wurtzite ZnSe | r2SCAN meta-GGA | cell volume per atom: 22.7 Å^3/atom [experiment: volume = 22.39 Å³/atom (diffraction)]
WNbCSi [Pmm2] | PET-OMat-S (machine-learned potential) | cell volume per atom: 13.8 Å^3/atom
cubic GaP | DFT (PBEsol) | cell volume per atom: 20.1 Å^3/atom [experiment: volume = 20.24 Å³/atom (diffraction)]
orthorhombic LaYRu4Si4 (lanthanum yttrium ruthenium silicide) [Cmmm, #65] | DFT-LDA | cell volume per atom: 16.5 Å^3/atom
trigonal AlBN2 [P3m1, #156], -2.25% [1-100] uniaxial strain | PBE+D4 | cell volume per atom: 8.1 Å^3/atom
rock-salt KBr | PET-OMAD-S (machine-learned potential) | cell volume per atom: 35.1 Å^3/atom [experiment: volume = 35.94 Å³/atom (diffraction)]
zinc-blende CdTe [F-43m, #216], (001) biaxial strain, ε = -2.4% | Stillinger-Weber (force field) | cell volume per atom: 33.2 Å^3/atom [experiment: unstrained CdTe (F-43m): volume = 34.01 Å³/atom (diffraction)]
Ni2AgIn [Fm-3m] | r2SCAN meta-GGA | cell volume per atom: 14.3 Å^3/atom
Na5LiS3 [Imm2] | DFT (PBEsol) | cell volume per atom: 21.7 Å^3/atom
CsCl-type IrGa [Pm-3m] | BLYP | cell volume per atom: 15.2 Å^3/atom [experiment: volume = 13.55 Å³/atom (diffraction)]
sphalerite-type CdSe | AM05+U | cell volume per atom: 28.5 Å^3/atom [experiment: CdSe (P63mc): volume = 28.05 Å³/atom (diffraction)]
rhombohedral GeTe, -2% [1-100] uniaxial strain | DFT (PBEsol) | cell volume per atom: 26.0 Å^3/atom [experiment: unstrained GeTe (Fm-3m): volume = 27.27 Å³/atom (diffraction)]